crystal & symmetry & experiment & functional & remark & formation energy per atom [eV atom⁻¹] \\
\hline
BiNaSeTe & P3m1 & - & PET-OMat-S (machine-learned potential) & - & -0.44 \\
HfSnS2Se2 & P3m1 & - & r2SCAN+D3(BJ) & - & -1.11 \\
HfSnTe4 & P2/m & - & rSCAN & doubtful: it includes the strain energy of another functional's geometry & -0.52 \\
W2VGe3Si3 & Cm & - & PBE & doubtful: it includes the strain energy of another functional's geometry & -0.15 \\
Pt4S2Se3Te3 & P3m1 & - & r2SCAN+rVV10 & doubtful: it includes the strain energy of another functional's geometry & -0.40 \\
AlCo & R-3m & AlCo (ξ): formation enthalpy -110 kJ/mol & WC & - & -0.24 \\
V2RuAuO7 & C2 & - & PBE & - & -1.59 \\
Cd4Hg4S7Se & Pm & - & SevenNet-0 (machine-learned potential) & - & -0.39 \\
Sn3N4 & P31c & - & r²SCAN & doubtful: it includes the strain energy of another functional's geometry & 0.22 \\
AlSc4InN6 & C2/m & - & r²SCAN & - & -1.63 \\
In2W2PC & Amm2 & - & LDA & - & 0.20 \\
AlGa2PAs2 & I-4m2 & - & PBEsol & - & -0.37 \\
AlGa5As3Sb3 & P3m1 & - & PBE & - & -0.23 \\
WRb2O4 & Fd-3m & - & r²SCAN & doubtful: it includes the strain energy of another functional's geometry & -2.31 \\
BaSi & Cmcm & formation enthalpy -100.2 kJ/mol (powder, Knudsen effusion vapour pressures) & LAK & doubtful: it includes the strain energy of another functional's geometry & -0.40 \\
SrCuVF7 & C2 & - & PBE+U & - & -3.08 \\
FeScCa4 & Pnma & - & PBE & - & 0.15 \\
BiNbSrKO6 & F-43m & - & PBEsol & - & -2.16 \\
Mn2GaAl2Pb & P4mm & - & PBEsol & doubtful: it includes the strain energy of another functional's geometry & 0.04 \\
PbSnSr2O6 & Fm-3m & - & LAK & - & -2.21 \\
Mg2HgSeTe2 & I-4m2 & - & MACE-MPA-0 (machine-learned potential) & - & -0.74 \\
AuAlCl4 & C2/m & - & LDA & doubtful: it includes the strain energy of another functional's geometry & -1.30 \\
Ni6Ir2GeSi7 & Pm & - & LDA & doubtful: it includes the strain energy of another functional's geometry & -0.59 \\
VTaN2 & P4/mmm & - & PBE & not the ground state; doubtful: it includes the strain energy of another functional's geometry & -0.93 \\
FeCo6Ni5 & P3m1 & - & PBE & - & -0.01 \\
Ta3Al4C6 & R-3m & - & r²SCAN & - & -0.43 \\
trigonal Mg3As2 & - & Mg3As2 (phase not stated): formation enthalpy -88.8 kcal/mol (298 K) & PET-MAD-S 1.6 (machine-learned potential) & - & -0.76 \\
YCl3 & P63/m & YCl3 (C2/m): formation enthalpy -1000 kJ/mol (298 K, evaluated from experimental literature data) & rev-vdW-DF2 & doubtful: it includes the strain energy of another functional's geometry & -2.53 \\
NaMgF3 & Pnma & formation enthalpy -1702 kJ/mol (powder, 298 K, precipitation calorimetry) & SevenNet-l3i5 (machine-learned potential) & - & -3.28 \\
NaCl-type WN & - & WN (δ, WC-type, P-6m2): formation enthalpy -24.5 kJ/mol (298 K) & PET-OMat-S (machine-learned potential) & - & 0.21 \\
NiCu2LiF7 & C2/c & - & PBE+U & - & -2.12 \\
WTe2 & Pa-3 & WTe2 (Pmn21): formation enthalpy -38 kJ/mol (single crystal, 298.15 K, fluorine combustion calorimetry) & LDA & doubtful: it includes the strain energy of another functional's geometry & 0.46 \\